DFT results

With mTASK, we obtain for PtC2O4 (P21/c) a calculated bandgap energy of 2.2 eV.

With DFT (LDA), we obtain for ordered TiTa0.5Nb0.5CuAl5 (I4/mmm) an electronic DOS in a window of about ±0.4 eV centered on the Fermi energy of 0.679 states/eV per atom.

Calculations on CuAgCdSiSe2Te2 (C2) with DFT-r2SCAN yield a calculated bandgap energy of 0.5 eV.

With DD-PBE0+SOC, we obtain for C15Bi2O15W3 (P-1) (at 0.5 GPa) a calculated bandgap energy of 2.9 eV.

Calculations on HfCoNiSi2 (Cccm) with DFT-PBEsol yield a formation enthalpy of -0.8 eV/atom.

Calculations on Nb3CrN4 (R-3m) with SCAN+rVV10 yield a spin polarisation near the Fermi level of 1.64 %.

Calculations on RbCdCl2Br (P4/mmm) (+2% uniaxial strain along [001]) with DFT-r2SCAN (remark: doubtful) yield a hole effective mass (harmonic mean over directions) of 0.605 m₀.

Calculations on NaSbF6 (Fm-3m) with DFT-PBEsol (remark: without LO-TO splitting) yield a highest phonon wavenumber at q = 0 (without LO–TO splitting) of 649 cm-1.

Calculations on Y3IrCuNiAl3 (P-62c) with DFT-PBEsol yield an electronic DOS in a window of about ±0.4 eV centered on the Fermi energy of 0.789 states/eV per atom and an energy relative to the P-6 ordering of 3.838 meV per atom.

With DFT-PBEsol, we obtain for okayamalite (Ca2B2SiO7) a me* of 0.56 m₀.

Calculations on uranium diarsenide (Pnma) (+3.6% biaxial strain in the (100) plane, other dimensions held) with DFT-r2SCAN yield a calculated bandgap energy of 0.0 eV. Measurements on unstrained UAs2 (P4/nmm) find a band gap of 0 eV (a metal, no gap).

Calculations on W2Ta3Ni (Cm) with DFT-PBEsol yield an electronic DOS in a window of about ±0.2 eV centered on the Fermi energy of 0.815 states/eV per atom.